First-principles data

* Na₃O (space group No. 164): r2SCAN+rVV10 lowest of the three principal plasma energies 0.86 eV, flat-surface absorptance averaged over the solar spectrum 53 %, LSPR quality factor −ε′/ε″ (λ = 633 nm) 0.00, 633 nm reflectivity 38 %, visible light transmission (VLT) at 10 nm film thickness 55 %, polarised reflectance contrast ΔR at 633 nm 2 points
* K₂Sn₂BiAs (space group No. 26): r2SCAN with spin-orbit coupling Rashba parameter at the conduction band minimum (r2SCAN) 2.20 eV Å, fraction of the CBM spin texture along a single axis (r2SCAN) 83 %, overall single-axis fraction of the CBM spin texture (r2SCAN) 81 %, valley splitting energy at the top of the valence band with the r2SCAN meta-GGA 0.000 meV
* SrZnAsF (space group No. 129): r2SCAN V/N 19.1 Å³ per atom
* GaGeSiAs (space group No. 160): r2SCAN V/N 22.0 Å³ per atom
* Ca2CdUO6 (space group P21/c): r2SCAN E_form -2.97 eV/atom
* rock-salt AgCl (space group Fm-3m): vdW-DF-cx V/N 20.6 Å³ per atom [experiment: volume = 21.33 Å³/atom (diffraction)]
* PbGe₃Te₄ (space group No. 160): r2SCAN total magnetic moment per atom 0.00 μ_B/atom
* Cu₂ZrBr₆ (space group No. 147): r2SCAN+rVV10 with independent particles and HSE06's gap, where absorption reaches 1 per μm (remark: by direct transitions alone, 0.22 eV above the indirect gap) E(α = 1 μm⁻¹) 2.76 eV
* HgIn₂S₄ (space group No. 227): r2SCAN+rVV10, averaged at 300 K ⟨m_h*⟩ 1.12 m_0
* LaRu₂GeSi (space group No. 107): r2SCAN E_form -0.84 eV/atom
* BiC₂O₃ (space group No. 12): r2SCAN+rVV10 lowest zone-centre optical mode frequency 51 1/cm, highest zone-centre vibrational frequency including the LO shift 1812 1/cm
* Li₂IrN (space group No. 71): PBEsol with the coupling to phonons Sommerfeld constant γ 3.07 mJ/(mol K²)
* ZrTaNi₆ (space group No. 187): r2SCAN V/N 12.4 Å³ per atom
* PbIBr (space group No. 59): the learned potential PET-MAD, at its own relaxed structure and not DFT's average atomic volume at the MLIP-relaxed geometry 42.10 Å³ per atom, formation energy E_f from a purely MLIP-based relaxation -0.882 eV/atom, energy above hull (E_hull) from relaxation with only a machine learning interatomic potential 39 meV per atom
* NaHS (space group No. 160): HSE06 computed lowest direct bandgap 4.38 eV
* Nd2TiO2N2 (space group P4/nmm), no spin: r2SCAN D_calc 6.58 g cm⁻³